Computed values

* AlB2-type MnB2 (P6/mmm): PBE0 atomic volume 8.3 Å3/atom [measured: volume = 7.92 Å³/atom (diffraction)]
* antifluorite lithium selenide: PBE0 formation energy per atom -1.40 eV atom⁻¹ [measured: formation enthalpy = -96 kcal/mol (298 K)]